Computed values

Within rVV10, Au2Ge3 in P6_3/mmc is found to have a cell volume per atom of 21.1 A^3/atom. Within DFT-r2SCAN, Cu2CdSiSe4 in I-42m is found to have a mass density of 5.402 g cm⁻³, an average nearest-neighbor distance of 2.378 Å, a length of lattice vector a of 5.738 Å, a lattice constant c of 10.90 Å and an average distance from the Si site to its 4 nearest neighbors of 2.305 Å. Within DFT-r2SCAN, Ta2Mo5 in I4/mmm is found to have a bulk elastic modulus of 254 GPa. Within DFT-r2SCAN, W3Cu2Al4 in C2/m is found to have a cell volume per atom of 14.3 A^3/atom. Within SevenNet-0 (machine-learned potential), Ag4PdCu3 in C2/m is found to have an enthalpy of formation of 0.06 eV per atom. A freestanding sheet of tin telluride (SnTe) was studied in DFT (LDA), where its electron band mass equals 0.07 m_0. Within HSE06+BSE, GdCuF6 in R-3m (on the lattice of LaCuF6) (remark: doubtful) is found to have an Eb (lowest direct exciton) of 2.470 eV and an EX (lowest bright state) of 2.446 eV. Within DFT-PBEsol, Ni2ZnSn4 in R-3m (remark: without LO-TO splitting) is found to have a highest optical phonon frequency at Γ of 213 cm-1. Cs3MoO3H3 in R3 was studied in DFT-HSE06, where its calculated lowest direct band-gap energy E_dir equals 4.163 eV. Within DFT-PBEsol, MnFeHfGe2 in I-4m2 is found to have an enthalpy of formation of -0.36 eV per atom. Ag2SiTe3 in Imm2 (+0.75% uniaxial strain along [100]) was studied in DFT-PBEsol, where its cell volume per atom equals 29.5 A^3/atom. Within DFT-PBEsol, Zr5GaCd2 in I4/mcm is found to have an enthalpy of formation of -0.23 eV per atom. SbNS2F6 in C2/m (at 1 GPa) was studied in HSE06+D3, where its calculated band gap equals 3.58 eV. scandium antimonide (ScSb) in P6_3/mmc (started as wurtzite) was studied in DFT-r2SCAN, where its DOS within ~0.2 eV of EF equals 0.091 states/eV per atom, its G_Hill equals 12.90 GPa, its Hill-averaged Young's modulus equals 35.84 GPa, its E − E_rocksalt equals 211.3 meV atom⁻¹ and its νH equals 0.389. Within DFT-r2SCAN, RhGa2 in P4/mmm is found to have a cell volume per atom of 16.9 A^3/atom. Within PBEsol+SOC, inverse Heusler Mn2CoAl (remark: doubtful) is found to have a total magnetic moment per atom of 0.50 μB/atom. As measured, it has a saturation moment per atom of 0.4825 μB (polycrystal, spontaneous magnetisation from isotherms at 2 K up to 10 T). NaLaZr2O6 in R3 was studied in DFT-r2SCAN, where its enthalpy of formation equals -3.47 eV per atom. Within r²SCAN+rVV10, WTa2S4Se2 in P-6m2 is found to have a DOS within ~0.2 eV of EF of 0.567 states/eV per atom. CsK2I3 in P-3m1 was studied in AM05, where its Debye temperature from elastic constants equals 109.4 K. Within DFT-r2SCAN, SnPtO4 in Cmmm (+1.5% biaxial strain in the (100) plane, other dimensions held) (remark: doubtful: the gap is so narrow that the bands may be crossed or inverted) is found to have a calculated band gap of 0.03 eV. Within SevenNet-0 (machine-learned potential), BaAg2MnS4 in I222 (remark: doubtful: it relaxed to a cell whose proportions differ from the given one's by over 8%) is found to have an enthalpy of formation of -0.73 eV per atom. In2Ga3AlAs6 in C222 (+3% biaxial strain in the (001) plane, other dimensions held) was studied in DFT-r2SCAN (remark: doubtful: two programs disagree under PBEsol), where its energy relative to the unstrained structure equals 19.16 meV atom⁻¹. Within MACE-MPA-0 (machine-learned potential), Ti3Cr2C2N3 in R3m (remark: without LO-TO splitting) is found to have a highest optical phonon frequency at Γ of 647 cm-1. Ir2Rh4Al3Ga3 in Pmmm was studied in DFT-HSE06, where its enthalpy of formation equals -1.06 eV per atom.